Computed values

[r²SCAN+rVV10] trigonal AlGeTe3 [P-31m, No. 162]: shear modulus = 17 GPa, Young's modulus = 42 GPa
[r2SCAN] GdSn3 [Pm-3m]: shear modulus = 22 GPa, Young's modulus = 60 GPa
[r²SCAN+rVV10] monoclinic PdZr2Ge [P21/m, No. 11]: shear modulus = 50 GPa, Young's modulus = 135 GPa
[r²SCAN+rVV10] rhombohedral In4HgAs4Se [R3m, No. 160]: shear modulus = 25 GPa, Young's modulus = 66 GPa
[r2SCAN] orthorhombic Ir3Lu2Si5 [Ibam, No. 72]: shear modulus = 65 GPa, Young's modulus = 174 GPa
[r2SCAN] orthorhombic SnCd2GeN4 [Pmn21, No. 31]: shear modulus = 59 GPa, Young's modulus = 156 GPa
[PBEsol] monoclinic Ir4Mg7La3 [C2/m, No. 12]: shear modulus = 30 GPa, Young's modulus = 80 GPa
[r2SCAN] orthorhombic MgY2S4 [Pnma, No. 62]: shear modulus = 28 GPa, Young's modulus = 74 GPa
[r2SCAN] monoclinic TaNiO4 [P2/c, No. 13]: shear modulus = 83 GPa, Young's modulus = 219 GPa
[r²SCAN+rVV10] BaSn2P2 [R-3m]: shear modulus = 35 GPa, Young's modulus = 84 GPa
[r2SCAN] tetragonal MoW7 [P4/mmm, No. 123]: shear modulus = 155 GPa, Young's modulus = 400 GPa
[r2SCAN] tetragonal Al2NiMn [P4/mmm, No. 123]: shear modulus = 77 GPa, Young's modulus = 188 GPa
[r²SCAN+rVV10] L12 scandium trialuminide: shear modulus = 81 GPa, Young's modulus = 189 GPa [experiment: shear modulus 68 GPa, Young's modulus 166 GPa (295 K)]
[PBEsol] ZrNi3Ge2 [C2/m]: shear modulus = 66 GPa, Young's modulus = 177 GPa
[r2SCAN] monoclinic Th3LaS4 [C2/m, No. 12]: shear modulus = 41 GPa, Young's modulus = 109 GPa
[r2SCAN] tetragonal Pd6TaHf [P4/mmm, No. 123]: shear modulus = 86 GPa, Young's modulus = 227 GPa